Calculated properties

According to DFT (r2SCAN), Fe<sub>2</sub>GeN<sub>3</sub> [Imm2] has a density of 5.58 g/cm³, a cohesive energy of 4.71 eV/atom and a states at Fermi level of 0.187 per eV per atom.

At the DFT (r2SCAN) level, TiNbC2 [I41/amd] shows a shear modulus of 216 GPa and a Young's modulus of 519 GPa.

According to DFT (r2SCAN), MgRhIr<sub>2</sub> [Imm2] has a net magnetic moment of 0.00 μB per atom.

At the DFT (PBE) level, NaCoPO<sub>4</sub> [Pc] shows a volume of 14.5 Å³ per atom. As measured, NaCoPO4 (P21/c) has a volume of 13.75 Å³/atom (150 K, diffraction).

According to DFT (r2SCAN), Co2C [Pnnm] has a density of 7.98 g/cm³, an energy above competing phases of 251 meV/atom, a cohesive energy of 5.44 eV/atom and a states at Fermi level of 0.46 per eV per atom. In the lab, it shows a density of 7.76 g/cm³.

According to DFT (r2SCAN), Na<sub>2</sub>Sr<sub>2</sub>MnTe<sub>4</sub> [P4<sub>2</sub>/mmc] has a formation energy of -1.40 eV per atom.

At the DFT (PBE) level, EuOBr [P4/nmm] shows a density of 5.77 g/cm³, an energy above competing phases of -70 meV/atom, a cohesive energy of 4.58 eV/atom and a states at Fermi level of 1.78 per eV per atom. In experiments on it, the density is 6.67 g/cm³.

At the DFT (r2SCAN) level, quaternary Heusler MnCoNiGa shows a largest atomic moment of 3.38 μB, a magnetisation of 1.25 T, a size of the spin polarisation at Fermi level of 66 % and a lead of parallel spins over the best other order of 134 meV per magnetic atom. Experiment gives it a saturation moment per atom of 1.117 μB (5 K, SQUID magnetometry).